Computed values

CuAu-ordered Ga2PAs / GFN1-xTB (tight binding) / atomic volume 23 Å3/atom
NiAs-type NiTe [P63/mmc, #194], (0001) in-plane biaxial strain of -0.5% / SevenNet-l3i5 (machine-learned potential) / atomic volume 18 Å3/atom [measured: unstrained NiTe (P63/mmc): volume 18.15 Å³/atom (diffraction)]